According to MACE-MPA-0 (machine-learned potential), EuSnN2 (P3m1) has a mean atomic volume of 17.9 A^3/atom.

According to DFT (PBEsol), a sheet of MoVS4 (+1.6% uniaxial strain in its plane, at right angles to a shortest lattice vector) has a theoretical E_gap of 0.00 eV.

At the SevenNet-0 (machine-learned potential) level, N₂OSiTi (Cm) shows a softest optical mode frequency at q = 0 (negative if unstable) of 134.5 cm⁻¹.

At the r2SCAN meta-GGA level, kesterite Cu₂Se₄SnZn (I4̄) shows a lattice constant a of 5.700 Å, a c-axis length of 11.39 Å, a volumetric mass density of 5.630 g/cm3, a mean nearest-neighbour (NN) spacing of 2.441 Å, a shortest Sn–neighbor distance in the first coordination shell of 2.584 Å and a longest Sn–neighbour distance in the first coordination sphere of 2.584 Å. When it is measured, a = 5.69 Å (polycrystal, X-ray diffraction) and the density is 5.689 g/cm³ (tetragonal).